With WC, we obtain for half-Heusler TiPtGe (F-43m) (+0.8% biaxial strain in the (001) plane) a theoretical smallest valence-to-conduction band gap at the same k-point of 1.760 eV.

Calculations on Mg2 O3 Zn1 (Immm, no. 71) (+2% biaxial strain in the (010) plane) with WC yield a theoretical smallest valence-to-conduction band gap at the same k-point of 2.993 eV.

With HSE06@PBE, we obtain for ordered Sn0.0625Ge0.0625Si0.875 (P-42m, no. 111) (+1.6% biaxial strain in the (001) plane) a theoretical smallest valence-to-conduction band gap at the same k-point of 0.763 eV.

As measured, GaAlO3 (alloy, R-3c) has a band gap of 6.45 eV (film, XPS energy-loss onset). Calculations on GaAlO3 (R-3) (at 4.5 GPa) with HSE06@PBE yield a theoretical smallest valence-to-conduction band gap at the same k-point of 6.181 eV.

Calculations on ordered Zn0.5Cd0.5Te (P-4m2, no. 115) (at 4.5 GPa) with r²SCAN yield a theoretical smallest valence-to-conduction band gap at the same k-point of 1.667 eV.

With PBEsol, we obtain for Hg1 O2 Pt1 (P21/c, no. 14) (+2% uniaxial strain along [010]) a theoretical smallest valence-to-conduction band gap at the same k-point of 0.938 eV.

In experiments on Si3N4 (c (cubic), Fd-3m), the band gap is 4.8 eV. Calculations on β-Si3N4 (started as P63/m) with HSE06@PBE yield a theoretical smallest valence-to-conduction band gap at the same k-point of 5.917 eV.

Calculations on ordered MnS0.5Se0.5 (R-3m, no. 166) with BLYP yield a theoretical smallest valence-to-conduction band gap at the same k-point of 0.582 eV.

Calculations on LaScSi2O7 (C2) (at 16 GPa) with GW (G₀W₀@PBE) yield a theoretical smallest valence-to-conduction band gap at the same k-point of 7.788 eV.

With HSE06, we obtain for ordered Ga0.5Al0.5P0.5Sb0.5 (R3m, no. 160) (-1.5% biaxial strain in the (10-10) plane) (remark: doubtful: the step to a band edge, which was taken from another method's bands, may not hold here) a theoretical smallest valence-to-conduction band gap at the same k-point of 0.994 eV.

When unstrained CdS (sphalerite, F-43m) is measured, the band gap is 2.42 eV (298 K). With B3PW91, we obtain for zinc blende CdS (-0.5% biaxial strain in the (110) plane) a theoretical smallest valence-to-conduction band gap at the same k-point of 2.333 eV.

Calculations on Cd5Zn3S8 (Cm) with HSE06@PBE yield a theoretical smallest valence-to-conduction band gap at the same k-point of 2.155 eV.

Calculations on Ge1 N4 Si2 (Pm, no. 6) (-3.6% biaxial strain in the (100) plane, other dimensions held) with PBEsol yield a theoretical smallest valence-to-conduction band gap at the same k-point of 4.594 eV.

With r²SCAN, we obtain for ordered MoSSe0.25Te0.75 (Pm, no. 6) (+1% biaxial strain in the (001) plane) a theoretical smallest valence-to-conduction band gap at the same k-point of 1.091 eV.

Calculations on Ge5Si3 (P3m1) (-0.8% uniaxial strain along [11-20]) with PBEsol0 yield a theoretical smallest valence-to-conduction band gap at the same k-point of 1.612 eV.

Calculations on La1 Na1 O6 Ti2 (P4/mmm, no. 123) with HSE06 yield a theoretical smallest valence-to-conduction band gap at the same k-point of 3.663 eV.

With PBE+D3(BJ), we obtain for ordered MoS0.5SeTe0.5 (P3m1, no. 156) (+4.5% shear strain between [11-20] and [0001]) a theoretical smallest valence-to-conduction band gap at the same k-point of 0.833 eV.

With PBEsol0, we obtain for C1 Ge1 (P3m1, no. 156) (-1.5% biaxial strain in the (0001) plane) a theoretical smallest valence-to-conduction band gap at the same k-point of 5.191 eV.

With HSE06@PBE, we obtain for tetragonal SrZrO3 (I4/mcm) (-1.6% uniaxial strain along [001]) a theoretical smallest valence-to-conduction band gap at the same k-point of 5.586 eV.

Calculations on ordered HfS1.5Se0.5 (P3m1, no. 156) with HSEsol yield a theoretical smallest valence-to-conduction band gap at the same k-point of 2.123 eV.

As measured, unstrained AgCl (Fm-3m) has a smallest direct gap of 5.1 eV (roughly, at an unstated temperature, from the absorption edge). Calculations on rock salt AgCl (Fm-3m, no. 225) (-0.5% biaxial strain in the (001) plane) with PBEsol yield a theoretical smallest valence-to-conduction band gap at the same k-point of 3.259 eV.

With PBE0, we obtain for Cd1 I4 Pb1 (P2/m, no. 10) a theoretical smallest valence-to-conduction band gap at the same k-point of 3.892 eV.

With GW (G₀W₀@PBEsol), we obtain for ordered Sc0.5Al0.5N (P3m1, no. 156) a theoretical smallest valence-to-conduction band gap at the same k-point of 4.556 eV.

With PBE, we obtain for ordered Mg0.125Cd0.375Zn0.5O (P3m1, no. 156) (remark: doubtful: the gap is so narrow that the bands may be crossed or inverted) a theoretical smallest valence-to-conduction band gap at the same k-point of 0.030 eV.